Nb6CoCu (Pm-3), uniaxially strained by -0.8% along [001] by DFT (r2SCAN) => volumetric mass density 8.673 g/cm3, nearest-neighbor distance averaged over all atoms 2.581 Å, shortest Nb–neighbor distance in the first coordination shell 2.486 Å, maximum distance from Nb to its first-shell neighbors 3.109 Å, average transverse strain 0.179 %
RbH2PO3Te (Cm) by DFT-PBEsol => volumetric mass density 3.518 g/cm3, nearest-neighbor distance averaged over all atoms 1.583 Å, a-axis length 6.733 Å, cell length b 6.459 Å, c-axis lattice parameter 6.634 Å, conventional-cell β 105.8 °
Sn2Ge5Si (Aem2) by DFT-PBEsol => volumetric mass density 5.190 g/cm3, nearest-neighbor distance averaged over all atoms 2.481 Å, a-axis length 8.316 Å, cell length b 8.279 Å, c-axis lattice parameter 11.69 Å
ZrCoSi2 (Pmn21) by DFT-PBE => volumetric mass density 5.988 g/cm3, nearest-neighbor distance averaged over all atoms 2.439 Å, a-axis length 3.831 Å, cell length b 5.759 Å, c-axis lattice parameter 5.187 Å, average nearest-neighbor distance at the 7-coordinate Co site 2.440 Å
LiAlSbNbO6 (Pm) by DFT-PBEsol => volumetric mass density 4.814 g/cm3, nearest-neighbor distance averaged over all atoms 1.890 Å, a-axis length 4.182 Å, cell length b 3.738 Å, c-axis lattice parameter 7.608 Å, conventional-cell β 91.92 °
NiCuIn3 (P3m1) by DFT-PBE => volumetric mass density 8.140 g/cm3, nearest-neighbor distance averaged over all atoms 2.669 Å, a-axis length 4.529 Å, c-axis lattice parameter 5.359 Å, avg. 1NN shell distance (In site) 2.981 Å
clausthalite (lead selenide) by DFT-PBE => volumetric mass density 7.926 g/cm3, nearest-neighbor distance averaged over all atoms 3.106 Å, a-axis length 6.213 Å, average nearest-neighbor distance at the 6-coordinate Pb site 3.106 Å [experiment: density = 8.274 g/cm³ (NaCl type, 300 K), a = 6.13 Å (powder X-ray diffraction)]
Fe4CoPd2Ni (R3m) by DFT (LDA) => volumetric mass density 9.717 g/cm3, nearest-neighbor distance averaged over all atoms 2.375 Å, a-axis length 4.044 Å, c-axis lattice parameter 20.05 Å, average nearest-neighbor distance at the 14-coordinate Pd site 2.683 Å
hexagonal zinc sulfide, initial structure: wurtzite by DFT-PBEsol => volumetric mass density 4.212 g/cm3, nearest-neighbor distance averaged over all atoms 2.318 Å, a-axis length 3.781 Å, c-axis lattice parameter 6.207 Å, d_min(Zn–any atom) 2.318 Å [experiment: density = 4.09 g/cm³ (wurtzite 2H, X-ray density), a = 3.81, c = 6.23 Å (wurtzite)]
C15 ZrMo2 (Fd-3m), uniaxially strained by -0.8% along [110] by DFT (r2SCAN) => volumetric mass density 8.598 g/cm3, nearest-neighbor distance averaged over all atoms 2.828 Å, shortest Zr–neighbor distance in the first coordination shell 3.133 Å, maximum distance from Zr to its first-shell neighbors 3.297 Å, average transverse strain 0.284 % [experiment: unstrained ZrMo2 (C15 Laves, Fd-3m): density = 8605 kg/m³ (polycrystal, theoretical density from lattice constant, XRD)]
B1 magnesium oxide, biaxially strained by -2.4% in the (001) plane by DFT-PBE => volumetric mass density 3.607 g/cm3, nearest-neighbor distance averaged over all atoms 2.072 Å, shortest Mg–neighbor distance in the first coordination shell 2.072 Å, maximum distance from Mg to its first-shell neighbors 2.160 Å, lattice strain Δd/d_0 of the (001) planes 1.712 % [experiment: unstrained MgO (periclase, Fm-3m): density = 3.6 g/cm³ (specific gravity)]
Zr2Ru2AsP (P-6) by DFT (LDA) => volumetric mass density 8.895 g/cm3, nearest-neighbor distance averaged over all atoms 2.526 Å, a-axis length 6.409 Å, c-axis lattice parameter 7.721 Å, average nearest-neighbor distance at the 15-coordinate Zr site 2.984 Å